[r2SCAN] Ga2Te5 [I4/m], under uniaxial strain of +0.75% in the [100] direction: cell volume per atom = 33.1 Å³ per atom
[r2SCAN-L] Rh3ScB2 [P6/mmm]: cell volume per atom = 12.7 Å³ per atom
[SCAN] CdSr2BaTe4 [Cmmm]: cell volume per atom = 36.6 Å³ per atom
[r2SCAN+rVV10] PtHfSi [P6_3mc]: cell volume per atom = 16.7 Å³ per atom; vs measured: PtHfSi (Pnma): volume 15.91 Å³/atom (diffraction)
[HSE06] AgYSe2 [P-3m1]: cell volume per atom = 24.2 Å³ per atom
[vdW-DF-C09] InBaSiH [P3m1]: cell volume per atom = 22.8 Å³ per atom
[LDA] MgLaAgSiGe [C2221]: cell volume per atom = 19.8 Å³ per atom
[r2SCAN] AlSr [R-3m]: cell volume per atom = 37.2 Å³ per atom